Calculated properties

CdNa2O4Sn (No. 187) was studied in PBE+D3(BJ) (remark: doubtful: it includes the strain energy of another functional's geometry), where its ΔEf equals -1.43 eV/atom.
C5Gd4Ni2Pt (No. 12) was studied in PBE+U, where its volume per atom equals 15.9 Å^3/atom.
CaPd2Ge2 (I4/mmm) was studied in DFT-PBEsol, where its ρλ product along [001] equals 11.62 10⁻¹⁶ Ω m².
Within DFT-PBE, ordered Ge0.75Si0.25 (No. 164) (under uniaxial strain of +0.8% in the [0001] direction) is found to have a lowest optical phonon frequency at Γ (imaginary shown as negative) of 55.05 cm⁻¹.
Co5MgO6 (No. 8) was studied in MACE-MPA-0 (machine-learned potential), where its lowest optical phonon frequency at Γ (imaginary shown as negative) equals 90.55 cm⁻¹.
Within PBE+U, CrI6O18Rb2 (No. 2) is found to have an a of 7.720 Å, a lattice parameter b of 7.803 Å and a lattice constant c of 7.810 Å.
CdMgSe3Zn (No. 156) was studied in MACE-MPA-0+D3(BJ) (machine-learned potential) (remark: without LO-TO splitting), where its highest-frequency Γ mode without LO–TO splitting equals 309 cm⁻¹.
Ta2O5 (tantalum(V) oxide) (No. 65) was studied in DFT-PBEsol, where its direction-averaged hole mass mh (harmonic mean) equals 2.165 mₑ.
Within hybrid DFT (HSE06), CaO6PbTi2 (No. 123) is found to have a calculated direct band gap of 2.779 eV.
Within PET-OMat-S (machine-learned potential), BrClCr (No. 129) (remark: without LO-TO splitting) is found to have a highest-frequency Γ mode without LO–TO splitting of 194 cm⁻¹.
Ba3O9SnTi2 (No. 38) was studied in DFT-PBE, where its calculated band gap Eg equals 2.32 eV.
BrIn3O4 (No. 123) (pressure: 8 GPa) was studied in DFT-PBE (remark: doubtful), where its DOS near EF (about ±0.2 eV) equals 0.207 states/eV per atom.
When unstrained BaS (6-coordinated) is measured, the bulk modulus is 55.1 GPa. Within MACE-MPA-0 (machine-learned potential), BaS (barium monosulfide) (No. 225) (using the PbS cell parameters) is found to have a bulk elastic modulus of 86 GPa.
Within SevenNet-l3i5 (machine-learned potential), LuTaYZr (No. 25) (biaxially strained by -0.75% in the (001) plane) is found to have a volume per atom of 24.6 Å^3/atom.
Within MACE-MPA-0 (machine-learned potential), ClFOPb2 (No. 67) (biaxially strained by +2.4% in the (001) plane) is found to have a strain-induced change in total energy of 4.664 meV atom⁻¹ and a mean in-plane stress σ∥ (positive = tensile) of 1.329 GPa.
MoN7W6 (No. 187) (biaxially strained by +3% in the (11-20) plane) was studied in DFT (r2SCAN), where its DOS near EF (about ±0.4 eV) equals 0.527 states/eV per atom, its strain-induced change in total energy equals 31.38 meV atom⁻¹ and its mean in-plane stress σ∥ (positive = tensile) equals 14.53 GPa.
In the lab, Mg2Ge (Fm-3m) shows a density of 3.08 g/cm³ (antifluorite) and a = 6.37 Å (C1). Within DFT (r2SCAN), antifluorite dimagnesium germanide is found to have a density of 3.143 g/cm3, a mean nearest-neighbour (NN) spacing of 2.750 Å, an a of 6.352 Å and an average nearest-neighbor distance at the 8-coordinate Ge site of 2.750 Å.
Within MACE-MPA-0 (machine-learned potential), N6Nb4TaZr (No. 156) is found to have a bulk elastic modulus of 377 GPa.
Within DFT-PBE, GeInSbTe4 (No. 119) (pressure: 2 GPa) is found to have a DOS near EF (about ±0.2 eV) of 0.365 states/eV per atom.
Cu3SSe3Ta (No. 160) was studied in hybrid DFT (HSE06), where its calculated direct band gap equals 3.074 eV.
Within DFT-PBEsol, ordered In0.5Ga0.5P0.5As0.5 (No. 115) (biaxially strained by +1.5% in the (001) plane) (remark: without LO-TO splitting) is found to have a highest-frequency Γ mode without LO–TO splitting of 330 cm⁻¹.
FeMnP (No. 129) was studied in DFT-PBE, where its density equals 6.629 g/cm3, its mean nearest-neighbour (NN) spacing equals 2.252 Å, its a equals 3.557 Å, its lattice constant c equals 5.612 Å and its average nearest-neighbor distance at the 9-coordinate P site equals 2.398 Å.
Within DFT-PBEsol, Al2PAs (R3m) (+1% biaxial strain in the (0001) plane, other dimensions held) is found to have a lowest optical phonon frequency at Γ (imaginary shown as negative) of 87.36 cm⁻¹ and a mean high-frequency relative permittivity of 8.979.
Measurements on FeF2 (P42/mnm) find an ordered moment of 4.05 μB (rutile, powder, for Fe, neutron diffraction). rutile-type iron difluoride was studied in hybrid DFT (HSE06), where its calculated direct band gap equals 3.772 eV and its highest spin moment of any atom equals 3.451 μB.
Within HSE06@PBE, an ultrathin sheet of GeSb2Se4 is found to have a calculated band gap Eg of 0.49 eV.
In the lab, unstrained AgCl (Fm-3m) shows a volume of 21.33 Å³/atom (diffraction). rock salt silver monochloride (No. 225) (under uniaxial strain of +0.8% in the [001] direction) was studied in DFT-PBE, where its volume per atom equals 22.1 Å^3/atom.
In experiments on ZnSe (P63mc), the volume is 22.39 Å³/atom (diffraction). Within PET-OMat-S+D3(BJ) (machine-learned potential), wurtzite ZnSe (P63mc) is found to have a volume per atom of 22.7 Å^3/atom.
As measured, unstrained Ti2N (I41/amd) has a volume of 12.58 Å³/atom (diffraction). δ′-dititanium nitride (No. 141) (biaxially strained by +0.75% in the (001) plane) was studied in DFT-PBEsol, where its volume per atom equals 12.5 Å^3/atom.
Within EAM (force field), L10 FeNi (No. 123) is found to have a total-energy difference E − E_P4/nmm of -77.10 meV atom⁻¹.
NbTiAlC (P3m1) was studied in DFT-PBEsol, where its volume per atom equals 13.9 Å^3/atom.
Within PBE+U, AlBaCoF7 (No. 15) is found to have a ΔEf of -3.51 eV/atom.
AlCHfNb (No. 164) (P-3m1 ordering, 17% unlike pairs) was studied in PET-MAD-S 1.6 (machine-learned potential), where its volume per atom equals 15.4 Å^3/atom.